| Crystal | Space group | System | experiment | Functional | Remark | Result |
|---|---|---|---|---|---|---|
| thallium(I) oxide | R-3m, No. 166 | - | formation enthalpy -41.9 kcal/mol, or -0.606 eV/atom (298 K) | DFT-r2SCAN | - | E_f -0.7 eV atom⁻¹ |
| tetragonal scheelite bismuth vanadate | - | - | BiVO4 (Pbcn): volume 13.51 Å³/atom (diffraction) | rVV10 | - | mean atomic volume 13 Å³/atom |
| Sc5Ge3 | P6_3/mcm, No. 193 | - | - | vdW-DF-cx | - | E_f -0.9 eV atom⁻¹ |
| SbF3 | Ama2 | - | cohesive energy 3.66 eV per atom (heats of formation) | DFT-r2SCAN | - | cohesive energy per atom 3.78 eV atom⁻¹ |
| alpha-NaFeO2-type KBiSe2 | - | - | - | optB88-vdW | - | E_f -0.9 eV atom⁻¹ |
| wolframite-type MgWO4 | P2/c | - | formation enthalpy -345.2 kcal/mol (298 K) | DFT-HSE06 | - | E_f -2.5 eV atom⁻¹ |
| alpha-Zn3P2 | P42/nmc | - | a = 8.089, c = 11.407 Å (D5_9) | BLYP | - | unit cell dimension a 8.308 Å; length of lattice vector c 11.850 Å |
| Ca2AlTaO6 | P21/c | - | - | r2SCANh | - | calculated minimum direct band gap 5.76 eV |
| Ba6Ge25 | P4132 | - | - | DFT-HSE06 | - | E_f -0.3 eV atom⁻¹ |
| barium magnesium fluoride | Cmc2_1, No. 36 | - | a = 4.119, b = 14.476, c = 5.813 Å (100 K, diffraction, on the paper's own axes) | SCAN | - | unit cell dimension a 4.109 Å; lattice constant b 14.382 Å; length of lattice vector c 5.795 Å |
| B2 thallium bromide | - | - | shear modulus 8.8 GPa, Young's modulus 24 GPa, Poisson's ratio 0.33, C11 37.6 GPa (cubic, single crystal, 298 K), C12 14.8 GPa (single crystal, 293 K, ultrasonic) | r2SCAN+D3 | - | shear modulus of a randomly oriented polycrystal 11.5 GPa; isotropic Young's modulus 29.9 GPa; ν_iso 0.299; elastic tensor component C11 42.7 GPa; elastic tensor component C12 15.9 GPa; elastic tensor component C13 15.9 GPa |
| chalcopyrite ZnSiP2 | I-42d | - | formation enthalpy -123.9 kJ/mol | DFT-PBE | - | E_f -0.3 eV atom⁻¹ |
| monoclinic GaTe | C2/m | on the r2SCAN+rVV10 structure | - | RPA | - | cohesive energy per atom 2.91 eV atom⁻¹ |
| chalcopyrite silver gallium telluride | - | - | band gap 1.32 eV (chalcopyrite, 298 K, direct) | DFT (LDA) | - | calculated minimum direct band gap 0.26 eV |
| monoclinic gallium oxide | - | - | refractive index 1.93 | r2SCAN0 | of the electrons alone, at long wavelengths | index of refraction 1.85; optical anisotropy Δn 0.0353 |
| HgCr2Se4 | Fd-3m | - | - | rVV10 | - | mean atomic volume 24 Å³/atom |
| LiSrAl3N4 | P-1 | on the r2SCAN structure | optical gap 4.7 eV | G0W0 from r2SCAN | - | calculated bandgap 4.8 eV |
| Cs2ZnSn3Se8 | P2_12_12_1, No. 19 | - | a = 7.815, b = 12.653, c = 18.375 Å (293 K, diffraction, on the paper's own axes) | DFT-r2SCAN | - | unit cell dimension a 7.913 Å; lattice constant b 13.044 Å; length of lattice vector c 18.622 Å |
| monoclinic lanthanum dititanate | - | - | - | RPBE | - | high-frequency dielectric constant 5.28 |
| cubic SrF2 | Fm-3m | - | volume 16.26 Å³/atom (diffraction) | r2SCAN+rVV10 | - | mean atomic volume 16 Å³/atom |
| trichromium silicide | Pm-3n, No. 223 | - | volume 11.81 Å³/atom (diffraction) | revPBE+D3 | - | mean atomic volume 11 Å³/atom |
| GdPd3 | Pm-3m, No. 221 | - | - | PBE0 | - | m_spin(Gd) 7.03 Bohr magnetons |
| GdAl2 | Fd-3m, No. 227 | - | C44 64.61 GPa (4 K, measured elastic constants) | r2SCAN0 | - | elastic tensor component C33 186 GPa; elastic tensor component C44 64.1 GPa; elastic tensor component C66 64.1 GPa |
| lead hexaferrite | P6_3/mmc, No. 194 | - | saturation moment per atom 0.581 μB (M-type hexaferrite) | r2SCAN0 | - | net magnetization 0.6 μB per atom |